Simulation summary

* rhombohedral Sb [R-3m], at a pressure of 2 GPa: DFT (PBEsol) (remark: doubtful) mean density of states in a window of roughly ±0.2 eV centred on EF 0.112 states/eV per atom, intraband plasma frequency ωp (isotropic average) 3.031 eV, bare in-plane plasma frequency ωp,ab 3.393 eV, ρ0λ averaged over transport directions 55.03 10⁻¹⁶ Ω m², basal-plane ρλ 46.29 10⁻¹⁶ Ω m², ρλ along the c-axis 88.42 10⁻¹⁶ Ω m²
* AsBInN [R3m]: DFT (r2SCAN) (remark: doubtful) mean density of states in a window of roughly ±0.2 eV centred on EF 0.180 states/eV per atom
* OSn2 [P-3m1]: DFT (PBEsol) mean density of states in a window of roughly ±0.2 eV centred on EF 0.431 states/eV per atom, avg. Fermi velocity vF 9.191 10⁵ m/s, intraband plasma frequency ωp (isotropic average) 7.731 eV, bare in-plane plasma frequency ωp,ab 8.416 eV, bare c-axis plasma frequency ωp,c 6.136 eV, ρ0λ averaged over transport directions 8.672 10⁻¹⁶ Ω m²
* omega-Ti: DFT (r2SCAN) mean density of states in a window of roughly ±0.2 eV centred on EF 0.793 states/eV per atom, avg. Fermi velocity vF 2.218 10⁵ m/s, intraband plasma frequency ωp (isotropic average) 2.727 eV, bare in-plane plasma frequency ωp,ab 2.692 eV, bare c-axis plasma frequency ωp,c 2.797 eV, ρ0λ averaged over transport directions 19.42 10⁻¹⁶ Ω m² [lab value: Ti (P63/mmc): plasma energy 2.52 eV (Drude fit by eye to infrared optical constants)]
* AlB2-type NbB2 [P6/mmm], +0.5% uniaxial strain along [0001]: rev-vdW-DF2 mean density of states in a window of roughly ±0.2 eV centred on EF 0.350 states/eV per atom, avg. Fermi velocity vF 8.165 10⁵ m/s, strain energy per atom 0.261 meV atom⁻¹, uniaxial normal stress (compression negative) 1.605 GPa
* PtSb [P6_3/mmc], keeping the NiSb lattice: DFT (PBEsol) mean density of states in a window of roughly ±0.2 eV centred on EF 0.306 states/eV per atom, avg. Fermi velocity vF 9.300 10⁵ m/s, intraband plasma frequency ωp (isotropic average) 7.107 eV, bare in-plane plasma frequency ωp,ab 7.188 eV, bare c-axis plasma frequency ωp,c 6.942 eV, ρ0λ averaged over transport directions 10.52 10⁻¹⁶ Ω m²
* face-centered cubic Zr: DFT (PBE) mean density of states in a window of roughly ±0.2 eV centred on EF 1.503 states/eV per atom, avg. Fermi velocity vF 4.821 10⁵ m/s, intraband plasma frequency ωp (isotropic average) 6.578 eV, ρ0λ averaged over transport directions 5.887 10⁻¹⁶ Ω m²
* B2 CuSc [Pm-3m]: DFT (PBE) mean density of states in a window of roughly ±0.2 eV centred on EF 0.686 states/eV per atom, avg. Fermi velocity vF 4.858 10⁵ m/s
* PdZn [P4/mmm], keeping the NiZn lattice: DFT (PBE) mean density of states in a window of roughly ±0.2 eV centred on EF 0.186 states/eV per atom, avg. Fermi velocity vF 11.69 10⁵ m/s, GH 105.2 GPa, Young's modulus (Voigt–Reuss–Hill average) 285.5 GPa, elastic stiffness coefficient c11 498.6 GPa, elastic stiffness coefficient c12 214.6 GPa
* WC-type NNb: DFT (PBE) mean density of states in a window of roughly ±0.2 eV centred on EF 0.122 states/eV per atom
* CaCu5 [P6/mmm]: LDA+SOC mean density of states in a window of roughly ±0.2 eV centred on EF 0.428 states/eV per atom
* B2 AlCo, uniaxial strain ∥ [001]: -2%: optB86b-vdW mean density of states in a window of roughly ±0.2 eV centred on EF 0.429 states/eV per atom, intraband plasma frequency ωp (isotropic average) 4.072 eV, bare in-plane plasma frequency ωp,ab 4.126 eV, bare c-axis plasma frequency ωp,c 3.962 eV, ρ0λ averaged over transport directions 16.38 10⁻¹⁶ Ω m², basal-plane ρλ 15.39 10⁻¹⁶ Ω m²
* Li3In2 [R-3m]: DFT (r2SCAN) mean density of states in a window of roughly ±0.2 eV centred on EF 0.201 states/eV per atom
* AsCHfZr [P3m1]: WC mean density of states in a window of roughly ±0.2 eV centred on EF 0.654 states/eV per atom, avg. Fermi velocity vF 3.041 10⁵ m/s
* AgAl3 [Cmmm]: DFT (LDA) mean density of states in a window of roughly ±0.2 eV centred on EF 0.346 states/eV per atom
* NbW2 [I4/mmm]: DFT (LDA) mean density of states in a window of roughly ±0.2 eV centred on EF 0.388 states/eV per atom, avg. Fermi velocity vF 8.483 10⁵ m/s, GH 125.9 GPa, Young's modulus (Voigt–Reuss–Hill average) 329.2 GPa, elastic stiffness coefficient c11 492.1 GPa, elastic stiffness coefficient c12 184.7 GPa